DFT results

Task: estimate the HSE06 result for SrO3 [P-421m, no. 113].
Answer: bulk modulus 73 GPa

Q: What does PET-OMat-S (machine-learned potential) give for RuRhCo [Pmm2, no. 25]?
A: The ΔE_f is 0.1 eV/atom.

Q: What does r2SCAN+D3(BJ) give for C14H14N4S6 [P-1, no. 2]?
A: The volumetric mass density is 1.651 g/cm³, the mean nearest-neighbour distance is 1.215 angstrom, the cell length a is 4.388 angstrom, the unit-cell parameter b is 8.888 angstrom, the unit-cell edge length c is 11.61 angstrom and the mean first-shell distance ⟨R⟩ for the S site is 1.682 angstrom.

Task: estimate the DSH result for C4H8N3O4As [P1, no. 1] (under an applied pressure of 0.5 GPa).
Answer: calculated smallest direct gap 6.498 eV

Task: estimate the r2SCAN+rVV10 result for MoTe2 [C2/m, no. 12].
Answer: ΔE_f -0.3 eV/atom
When MoTe2 (P21/m) is measured, the formation enthalpy is -84 kJ/mol (powder, 298.15 K, quoted from O'Hare and Hope).

Task: estimate the EAM (force field) result for WTa3Co7Cu [P3m1, no. 156].
Answer: volume per atom 13 Å3/atom

Task: estimate the PET-OMat-S+D3(BJ) (machine-learned potential) result for C6H2Br2N2O [P212121, no. 19] (under an applied pressure of 1 GPa).
Answer: softest optical mode frequency at q = 0 (negative if unstable) 14.71 cm^-1

Q: What does LDA give for CdClI [C2/m, no. 12]?
A: The calculated band gap E_g is 2.2 eV.

Task: estimate the SCAN+rVV10 result for Cs2RbTaOF5 [I4mm] (remark: doubtful: it includes the strain energy of another functional's geometry).
Answer: ΔE_f -3.0 eV/atom

Task: estimate the HSE06 result for Ni6CuAgGa4 [I4/mmm, no. 139].
Answer: volume per atom 12 Å3/atom

Q: What does TASK give for Sn4Ta4TeSe3 [I4mm] (-1% biaxial strain in the (001) plane)?
A: The calculated band gap E_g is 0.0 eV.

Task: estimate the r2SCAN result for Fe5PdNi6 [Cmmm, no. 65] (-4.5% uniaxial deformation along [100]).
Answer: DOS near E_F (about ±0.4 eV) 0.646 states/eV per atom, spin polarization near the Fermi level -57.57 % and largest on-site spin moment 3.002 μB

Q: What does MS1 give for Ca5B3O9F [Cm, no. 8] (remark: doubtful)?
A: The reciprocal of the direction-averaged inverse hole effective mass is 3.199 mₑ.

Q: What does HSE06 give for CrGaF6 [P3, no. 143]?
A: The volume per atom is 12 Å3/atom.

Task: estimate the PBEsol+D3(BJ) result for LaAu2Li2 [I4/mmm, no. 139] ((001) in-plane biaxial strain of +1.6%).
Answer: volume per atom 20 Å3/atom

Task: estimate the r2SCANh result for BaTa2S6 [C2/m, no. 12] ((100) in-plane biaxial strain of -1%).
Answer: calculated smallest direct gap 2.199 eV